Calculated properties

orthorhombic lead germanide PbGe$_{9}$ (Imm2, no. 44) by GFN1-xTB (tight binding) => bulk modulus B$_{0}$ 65 GPa
magnetite (Fe$_{3}$O$_{4}$), +2.4% biaxial strain in the (001) plane by GGA-PBE (remark: not the ground state) => largest on-site spin moment 3.876 Bohr magnetons, strain-induced change in total energy 5.481 meV atom⁻¹, average of the two in-plane principal stresses (tension taken as positive) 3.744 GPa [experiment: unstrained Fe3O4 (Fd-3m): ordered moment 4 μB (powder, for Fe, 298 K, A (tetrahedral) site, room temperature uncertain)]
GaSe (P63/mmc) by DFT-LDA => near-Fermi-level density of states (DOS, window half-width ≈ 0.2 eV) 0.282 states/eV per atom, mean Fermi velocity ⟨v$_{F}$⟩ 8.723 10⁵ m/s
trigonal SnZrS$_{2}$Se$_{2}$ (P3m1, no. 156) by PBE+D3(BJ) => bulk modulus B$_{0}$ 35 GPa
Zn6MoWN8 (Pm), +0.5% biaxial strain in the (010) plane by r2SCAN meta-GGA => mean atomic volume 12.3 Å3/atom
CoCuAl (Fmmm) by GGA-PBE => theoretical E$_{gap}$ 0.00 eV
FeAlO3 (R32) by GGA-PBEsol (remark: without LO-TO splitting) => highest Γ-point phonon frequency 669 cm⁻¹
2H-WTe$_{2}$, -4.5% biaxial strain in the (0001) plane, other dimensions held by rev-vdW-DF2 => theoretical E$_{gap}$ 0.50 eV [experiment: WTe2 (1T' monolayer, Pmn21): band gap 0.06 eV (monolayer, film, doped, ARPES)]
monoclinic hafnium chloride HfCl$_{4}$ (P2/c, no. 13), -3% uniaxial strain along [001], other dimensions held by PBE+D3(BJ) (remark: doubtful) => directional harmonic mean hole mass ⟨1/m$_{h}$*⟩⁻¹ 1.570 m_0
tetragonal molybdenum gallium arsenide MoGaAs (I4mm, no. 107), -0.8% biaxial strain in the (110) plane by PW91 => theoretical E$_{gap}$ 0.00 eV
hexagonal Ge$_{3}$Hf$_{3}$N$_{8}$ (P$\bar{6}$, no. 174) by GGA-PBE => theoretical min. direct gap 1.654 eV
hexagonal manganese cobalt gold germanide Mn$_{2}$CoAuGe$_{2}$ (P$\bar{6}$m2, no. 187) by GGA-PBEsol (remark: not the ground state) => mean atomic volume 13.8 Å3/atom